cubic TiPbO$_{3}$ in Pm$\bar{3}$m, #221 by DFT (r2SCAN) → mean atomic volume 12.2 Å3/atom [lab value: TiPbO3 (P4mm): volume 12.62 Å³/atom (298 K, diffraction)]
tetragonal Ni$_{4}$AgCuSn$_{2}$ intermetallic in P4/mmm, #123, -1% axial strain in the [100] direction by PET-OMat-S (machine-learned potential) → mean atomic volume 14.0 Å3/atom
monoclinic strontium hafnium zirconium oxide Sr$_{2}$HfZrO$_{6}$ in P2$_{1}$/c, #14 by DFT (r2SCAN) → mean atomic volume 13.7 Å3/atom
triclinic La$_{3}$SiI$_{5}$ in P$\bar{1}$, #2 by DFT-PBEsol → mean atomic volume 39.6 Å3/atom
tetragonal FeRu intermetallic in P4/mmm, #123, +0.5% axial strain in the [100] direction by r²SCAN+rVV10 (remark: doubtful) → mean atomic volume 11.8 Å3/atom
orthorhombic GeSi$_{2}$O$_{6}$ in C222, #21, (001) biaxial strain, ε = -1.5% by MACE-MPA-0+D3(BJ) (machine-learned potential) → mean atomic volume 14.5 Å3/atom
VZn3 in Pm-3m, -3% biaxial strain in the (001) plane by WC → mean atomic volume 12.7 Å3/atom [lab value: unstrained VZn3 (Pm-3m): volume 14.24 Å³/atom (diffraction)]
wurtzite BeO by SevenNet-0 (machine-learned potential) → mean atomic volume 7.0 Å3/atom [lab value: volume 6.90 Å³/atom (diffraction)]
orthorhombic barium titanium oxide BaTiO$_{3}$ in Amm2, #38, -1.5% axial strain in the [010] direction by rigid-ion Morse (force field) (remark: doubtful) → mean atomic volume 12.7 Å3/atom [lab value: unstrained BaTiO3 (Amm2): volume 12.85 Å³/atom (diffraction)]
tetragonal Ga$_{4}$Sn$_{3}$Pb intermetallic in I$\bar{4}$2m, #121, pressure: 1.5 GPa by DFT-PBEsol → mean atomic volume 22.6 Å3/atom
trigonal hafnium tin telluride Hf$_{3}$SnTe$_{8}$ in P$\bar{3}$m1, #164 by PBE+D3(BJ) → mean atomic volume 29.3 Å3/atom
trigonal MgCdSSe in P3m1, #156 by vdW-DF → mean atomic volume 27.5 Å3/atom